DFT results

Calculations on LaZrCo<sub>2</sub>Si<sub>2</sub> in P-3m1, no. 164 (ε<sub>biax</sub> = -2% in the (0001) plane) with DFT (PBEsol) yield an atomic volume of 16.9 A^3/atom. Calculations on K2Li2SnTe4 in C222 with r2SCAN+D3(BJ)-ATM yield an atomic volume of 33.8 A^3/atom. Calculations on strontium magnesium molybdenum oxide (Sr<sub>2</sub>MgMoO<sub>6</sub>) in I4/m, no. 87 with hybrid DFT (HSE06) yield an atomic volume of 12.2 A^3/atom. In the lab, Sr2MgMoO6 (P-1) shows a volume of 12.29 Å³/atom (diffraction). Calculations on Zr<sub>4</sub>Ag<sub>3</sub>AuZn<sub>4</sub> in Imm2, no. 44 with DFT (r2SCAN) yield an atomic volume of 17.7 A^3/atom. With DFT-LDA, we obtain for AgIn<sub>2</sub>AlF<sub>6</sub> in Fm-3m, no. 225 an atomic volume of 14.3 A^3/atom. With PET-OMat-S (machine-learned potential), we obtain for VSn in I4/mmm, no. 139 an atomic volume of 19.5 A^3/atom. With hybrid DFT (HSE06), we obtain for Au<sub>2</sub>SnBi<sub>2</sub> in P2<sub>1</sub>/m, no. 11 an atomic volume of 26.8 A^3/atom. With PET-MAD-S 1.6 (machine-learned potential), we obtain for Na2LiInBrCl5 in P1, triclinic an atomic volume of 25.7 A^3/atom. Calculations on Ti<sub>2</sub>Cd in I4/mmm, no. 139 with hybrid DFT (HSE06) yield an atomic volume of 18.2 A^3/atom. When Ti2Cd (I4/mmm) is measured, the volume is 18.36 Å³/atom (diffraction). With r2SCAN+rVV10, we obtain for Sr<sub>2</sub>LaBiO<sub>6</sub> in R-3, no. 148 an atomic volume of 16.0 A^3/atom. With DFT (r2SCAN), we obtain for Sr<sub>2</sub>CoZnO<sub>2</sub>Se<sub>2</sub> in P3m1, no. 156 (remark: not the ground state) an atomic volume of 20.4 A^3/atom. With DFT (r2SCAN), we obtain for Zr<sub>2</sub>PtSi<sub>2</sub> in Immm, no. 71 an atomic volume of 16.9 A^3/atom.